We ran PBEsol on MgSn2O5 (space group Cmcm) and found that its V/N is 13 A^3/atom.
We ran r²SCAN on half-Heusler LuNiBi (space group F-43m) and found that its V/N is 21 A^3/atom.
When Al4PAs3 (space group Cm) is calculated with GFN1-xTB (tight binding), the V/N is 22 A^3/atom.
When cubic scandium nitride (+3% (111) biaxial strain) is calculated with PBEsol, the V/N is 12 A^3/atom. Measurements on unstrained ScN (Fm-3m) find a volume of 11.39 Å³/atom (diffraction).
We ran PBEsol+D3 on ordered In0.5Ga0.5P (space group P3m1, trigonal) and found that its V/N is 23 A^3/atom.
We ran PBE on Ga3As2Sb (space group I-4m2, tetragonal) and found that its V/N is 26 A^3/atom.
We ran WC on wurtzite gallium arsenide (space group P63mc, hexagonal) (pressure: 2 GPa) and found that its V/N is 22 A^3/atom. In experiments on GaAs (F-43m) at ambient pressure, the volume is 22.59 Å³/atom (diffraction).
We ran PBE on ferroelectric LiTaO3 (space group R3c) and found that its V/N is 11 A^3/atom. Experiment gives LiTaO3 (R3c) a volume of 10.56 Å³/atom (diffraction).
When tetragonal potassium hexabromostannate (+1% strain applied along the [100] axis) is calculated with MACE-MPA-0 (machine-learned potential), the V/N is 36 A^3/atom.
When Li4HgGeO4 (space group C2/m) (at 6 GPa) is calculated with SevenNet-0 (machine-learned potential), the V/N is 10 A^3/atom.
When YSc4N5 (space group R-3m) (+0.8% biaxial strain in the (10-10) plane) is calculated with PBEsol, the V/N is 12 A^3/atom.
When NaInO2 (space group R-3m) (at 20 GPa) is calculated with PBEsol, the V/N is 11 A^3/atom.
We ran rVV10 on Pt2Re2SeTe7 (space group P3m1) and found that its V/N is 26 A^3/atom.
When zinc-blende CdTe (space group F-43m) is calculated with SCAN, the V/N is 35 A^3/atom. When it is measured, the volume is 34.01 Å³/atom (diffraction).
When RuNiSnSi (space group Pmn21) (+2.4% biaxial strain in the (100) plane) is calculated with PBE, the V/N is 16 A^3/atom.
When ordered HgS0.5Se0.5 (space group Cm, monoclinic) is calculated with PET-OMAD-S (machine-learned potential), the V/N is 27 A^3/atom.
We ran PBEsol on Zr2TlC (space group P63/mmc) (-1.5% biaxial strain in the (11-20) plane) and found that its V/N is 18 A^3/atom.
We ran EAM (force field) on Fe6PtNi (space group P-6m2) and found that its V/N is 12 A^3/atom.
When BaTiO3 (space group Amm2) is calculated with SevenNet-0 (machine-learned potential), the V/N is 14 A^3/atom. In the lab, BaTiO3 (Amm2) shows a volume of 12.87 Å³/atom (diffraction).
When MnZnSe2 (space group C2/m, monoclinic) (-1% (001) biaxial strain) is calculated with PBEsol, the V/N is 18 A^3/atom.
When B2 nickel monoaluminide (pressure: 12 GPa) is calculated with MACE-MPA-0 (machine-learned potential), the V/N is 11 A^3/atom. Measurements on NiAl (Pm-3m) at ambient pressure find a volume of 11.96 Å³/atom (diffraction).
When W2S3Se (space group P2/m) is calculated with GFN1-xTB (tight binding) (remark: doubtful: it relaxed to a cell whose proportions differ from the given one's by over 8%), the V/N is 17 A^3/atom.
We ran LDA on Pb2AlTaO6 (space group P4/mmm, tetragonal) and found that its V/N is 12 A^3/atom.
When NbMo2ReS8 (space group P3m1, trigonal) is calculated with PBE+D3(BJ), the V/N is 17 A^3/atom.
We ran GFN1-xTB (tight binding) on β-tin (-1% (001) biaxial strain) and found that its V/N is 22 A^3/atom. In the lab, unstrained Sn (I41/amd) shows a volume of 27.06 Å³/atom (298 K, diffraction).
We ran PBEsol on LiMg2O4 (space group Imma, orthorhombic) and found that its V/N is 10 A^3/atom.
When Co10NiCu (space group P3m1, trigonal) is calculated with EAM (force field), the V/N is 11 A^3/atom.
When AlB7As8 (space group Fmm2) is calculated with GFN1-xTB (tight binding) (remark: doubtful: it relaxed to a cell whose proportions differ from the given one's by over 8%), the V/N is 17 A^3/atom.
When SrCaHf2O6 (space group P4/mmm) is calculated with SevenNet-l3i5 (machine-learned potential), the V/N is 14 A^3/atom.
When smithsonite (zinc carbonate) (space group R-3c, rhombohedral) (-3.6% strain applied along the [0001] axis) is calculated with PBEsol, the V/N is 9 A^3/atom. Measurements on unstrained ZnCO3 (R-3c) find a volume of 9.39 Å³/atom (diffraction).
We ran GFN1-xTB (tight binding) on ordered GaP0.5As0.25Sb0.25 (space group R3m, rhombohedral) and found that its V/N is 24 A^3/atom.
When anatase titanium dioxide (-2.4% strain applied along the [001] axis) is calculated with rev-vdW-DF2, the V/N is 11 A^3/atom. Experiment gives unstrained TiO2 (I41/amd) a volume of 11.35 Å³/atom (298 K, diffraction).